Computed values

crystal & space group & case & theory & theoretical min. direct gap [eV] & measured \\
\hline
B₄N₃P & Cm & shear strain of +3.6% between the [010] and [100] directions & DFT (PBEsol) & 1.821 & - \\
MgZn2O3 & Cmc21 & +1.5% shear strain between [010] and [100] & RPBE & 1.771 & MgZn2O3 (alloy, P63mc): band gap = 3.99 eV (film, optical transmission) \\
AlO₄Ta & P4̄m2 & pressure: 4.5 GPa & HSE06@PBE & 5.092 & - \\
zinc-blende InP & F-43m & +2% biaxial strain in the (001) plane & DFT (PBE) & 0.220 & unstrained InP (F-43m): band gap = 1.3 eV (300 K) \\